Computed values

| formula | space group | case | method | mean atomic volume [Å^3/atom] | lab value |
|---|---|---|---|---|---|
| SrAl2O(BO3)2 | R-3c | - | HSE | 14.0 | volume = 13.76 Å³/atom (diffraction) |
| K2CuO3 | Immm | - | r²SCAN | 16.4 | - |
| Fe3Ir3Ga2 | P-4m2 | - | r²SCAN | 13.3 | - |
| Pt2RhTe4 | R-3m | - | r2SCAN+rVV10 | 23.3 | - |
| Nb2Ni3Ge | P63/mmc | - | r²SCAN | 13.3 | - |
| Na3WO3N | Pmn21 | - | r2SCAN+rVV10 | 15.5 | - |
| KTl2AlF6 | Fm-3m | - | HSE | 16.8 | - |
| Fe3Co2Ni9P7 | P-6 | - | GGA-PBEsol | 10.8 | - |
| NdTa3S6 | R32 | - | GGA-PBE | 20.8 | - |
| Hf3PdAu2Al3 | R3m | no spin | r²SCAN | 19.0 | - |
| La3Cr2N6 | I4/mmm | no spin | GGA-PBE | 13.5 | - |
| Bi2CoO2F4 | Cmce | - | r2SCAN+rVV10 | 13.2 | - |
| KN3 | P4/mmm | - | r²SCAN | 17.2 | KN3 (I4/mcm): volume = 16.62 Å³/atom (diffraction) |
| NiPdPt2O6 | Immm | - | r2SCAN+U | 11.0 | - |
| Zr2IBr3 | Pmn21 | - | r2SCAN+rVV10 | 27.7 | - |
| BeSiC | Cmcm | - | r²SCAN | 10.0 | - |
| NbSeCl | R3m | - | vdW-DF-cx | 20.6 | - |
| CoMnCrO4 | Imma | - | r2SCAN+U | 10.3 | - |
| RbBa2IO6 | P21/m | - | GGA-PBE | 17.6 | - |
| Th3Ti2SiO12 | C2/c | - | r²SCAN | 12.8 | - |
| Bi2VO5 | Cmc21 | - | r2SCAN+U+rVV10 | 13.8 | - |
| MgPo | F-43m | - | HSEsol | 36.1 | - |
| LiYSiO4 | Pnma | - | r²SCAN | 12.0 | - |
| Ag2VO4 | P-1 | - | r²SCAN | 15.5 | - |
| CoNi3Pt4 | R-3m | - | r²SCAN | 13.4 | - |
| Sc4RhCd | F-43m | - | r²SCAN | 21.5 | - |
| TaO2Br2 | P-1 | - | r2SCAN+rVV10 | 20.1 | - |
| K2Ba3Se6 | Pmm2 | - | r2SCAN+rVV10 | 34.2 | - |
| Ti2CrH6 | Fm-3m | - | r²SCAN | 6.7 | - |
| Ag3Mo2F20 | P4/m | - | r2SCAN+U | 22.7 | - |
| Hg2O | C2/c | - | r2SCAN+rVV10 | 19.0 | - |
| MgMn(BO3)2 | R-3 | - | r2SCAN+U | 8.7 | - |